Calculated properties

DFT-HSE06 run on GdGa3O6 (R3, no. 146), -2.4% uniaxial strain along [0001] finished: lowest optical phonon at the zone centre (negative if imaginary) = 126.7 cm⁻¹
DFT-PBEsol run on MgCdZnTeO6 (R3, no. 146) finished: elastic constant C13 = 80.22 GPa, elastic constant C33 = 184.2 GPa, elastic constant C44 = 54.13 GPa, Poisson's ratio (Hill average) = 0.302, longitudinal speed of sound in a polycrystal = 5.986 km/s, transverse speed of sound in a polycrystal = 3.188 km/s
DFT-PBEsol run on Ag2Zn2TeO6 (C2/m, no. 12) finished: calculated smallest direct gap = 0.694 eV
DFT-HSE06 run on wurtzite GaP (P63mc) finished: calculated smallest direct gap = 2.206 eV [experiment: GaP (P63mc): band gap 2.19 eV (nanostructure, film, 10 K, photoluminescence excitation)]
DFT (LDA) run on PbMg4Se5 (Imm2) (remark: doubtful) finished: hole mass (harmonic mean over directions) = 2.182 m_e
vdW-DF3-opt2 run on CaLaZn (Cm, no. 8) finished: calculated band gap = 0.00 eV
r2SCAN+rVV10 run on YSc5N4 (C2/m, no. 12) finished: formation energy = -1.76 eV per atom
LDA (VWN) run on KLi2F3 (I4/mmm) finished: calculated smallest direct gap = 6.919 eV
DFT-PBEsol run on K2BeO2 (I4/mmm, no. 139) finished: lowest optical phonon at the zone centre (negative if imaginary) = 84.04 cm⁻¹, mean electronic relative permittivity = 2.618, long-wavelength refractive index (mean over directions) = 1.618, birefringence (extraordinary less ordinary index) = 0.027
LDA (VWN) run on Mo2Ge (I4/mmm) finished: density of states within about 0.2 eV of the Fermi level = 0.672 states/eV per atom, mean Fermi velocity = 4.482 10⁵ m/s
DFT-HSE06 run on CaPdGa2Ge (I4mm) finished: calculated band gap = 0.00 eV
OFR2 run on ZrCoNiSi2 (I-4m2, no. 119), +2% uniaxial strain along [001] finished: net magnetic moment = 0.17 μB per atom
SevenNet-0 (machine-learned potential) run on BaPtSi3 (I4mm) finished: volume = 20.0 Å³ per atom
DFT-r2SCAN run on CsLaTi2O6 (C2/m, no. 12) finished: formation energy = -3.20 eV per atom
MACE-MPA-0+D3(BJ) (machine-learned potential) run on CsKRb2Mg4P4 (I4mm), +1% biaxial strain in the (100) plane finished: volume = 25.8 Å³ per atom
DFT-PBEsol run on ordered HgSe0.75S0.25 (Amm2, no. 38) finished: highest zone-centre vibration of the computed cell = 238.6 cm⁻¹, energy of mixing from HgS and HgSe in the P42/mnm structure = 4.230 meV/atom
DFT (LDA) run on NiGaGe (P4/nmm, no. 129) (remark: doubtful: it includes the strain energy of another functional's geometry) finished: formation energy = -0.28 eV per atom
DFT-HSE06 run on TiNbP2 (P-3m1, no. 164), on the lattice of TiWP2 (remark: without LO-TO splitting) finished: highest zone-center phonon frequency = 431 cm⁻¹
DFT-r2SCAN run on Na2Ga2O2SSe (Pm, no. 6), -1% biaxial strain in the (001) plane finished: energy relative to the unstrained cell = 1.190 meV/atom, mean in-plane stress, positive in tension = -1.006 GPa
DFT-PBEsol run on ordered Mg0.4Zn0.6S0.2Te0.8 (R3m, no. 160), +1.5% biaxial strain in the (11-20) plane (remark: doubtful) finished: mean electronic relative permittivity = 7.350, long-wavelength refractive index (mean over directions) = 2.711
PET-MAD-S 1.6 (machine-learned potential) run on Ca4Po3Te (Pm-3m, no. 221), +3.6% biaxial strain in the (001) plane finished: volume = 36.1 Å³ per atom
QSGW run on Au2S (Pn-3m, no. 224), at 4 GPa finished: calculated smallest direct gap = 3.794 eV
DFT-HSE06 run on chalcopyrite CuBS2, +2% biaxial strain in the (110) plane finished: calculated band gap = 2.90 eV [experiment: unstrained CuBS2 (I-42d): band gap 3.61 eV (powder, UV-Vis diffuse reflectance)]
PET-OMAD-S (machine-learned potential) run on Ta2W (I4/mmm) finished: shear modulus (Hill average) = 55.03 GPa, Young's modulus (Hill average) = 151.4 GPa, elastic constant C11 = 284.2 GPa, elastic constant C12 = 171.4 GPa, elastic constant C13 = 161.3 GPa, elastic constant C33 = 275.9 GPa